DFT results

## RbMgRhCl6 [P312]
DFT (LDA) results
remark: doubtful: it includes the strain energy of another functional's geometry
formation energy per atom: -1.55 eV/atom

## Ga₄Al₂As₅Sb [P3m1]
B3PW91 results
computed smallest valence-to-conduction band gap at the same k-point: 1.064 eV

## Cd₂HgS₂Te [Imm2], (010)-plane biaxial strain: +3%
DFT-PBEsol results
strain-induced change in total energy: 12.55 meV per atom
avg. in-plane stress (+ = tension): 2.414 GPa

## lanthanum copper oxysulfide (LaCuOS) [P4/nmm]
DFT-r2SCAN results
average volume per atom: 16.9 Å³/atom
experimental value: volume 17.00 Å³/atom (diffraction)

## GeSi5 [P3m1]
DFT-PBEsol results
directional harmonic mean hole mass ⟨1/mh*⟩⁻¹: 0.194 m_e
G_Hill: 60.41 GPa
Young's modulus E in the Hill approximation: 148.0 GPa
C11: 178.1 GPa
C12: 50.41 GPa

## NbRu₃ [P6₃/mmc], in the WRu₃ lattice
DFT-PBEsol results
average DOS within approximately ±0.2 eV of the Fermi level: 1.319 states/eV per atom

## CaAgSCl [R3̄m]
HSEsol results
computed bandgap: 2.80 eV

## Ga₄PAs₂Bi [Amm2]
rev-vdW-DF2 results
average volume per atom: 24.8 Å³/atom

## SrRuNiSi₂ [I4̄m2]
DFT-HSE06 results
computed bandgap: 0.00 eV

## dicalcium aluminate (Ca₂Al₂O₅) [Fmmm]
DFT-r2SCAN results
computed bandgap: 4.18 eV

## AgAuAl₂O₄ [P6̄m2], at p = 5 GPa
PET-MAD-S 1.6 (machine-learned potential) results
average volume per atom: 10.8 Å³/atom

## HfPdGe₂ [P4/mmm]
DFT-r2SCAN results
formation energy per atom: -0.42 eV/atom

## ordered AlSb₀.₇₅As₀.₂₅ [R3̄m]
DFT-PBEsol results
lowest zone-center optical phonon frequency (negative if imaginary): 60.57 cm^-1

## LiZn₂GaS₄ [I4̄2m]
AM05 results
average volume per atom: 19.6 Å³/atom

## NaLaVO₄ [P4/nmm]
DFT-HSE06 results
remark: not the ground state
computed bandgap: 2.44 eV

## ReB2-type ruthenium diboride, [0001] axis strained by +2%, remaining dimensions unchanged
DFT-HSE06 results
strain-induced change in total energy: 10.03 meV per atom
axial stress under uniaxial loading (tensile positive): 17.57 GPa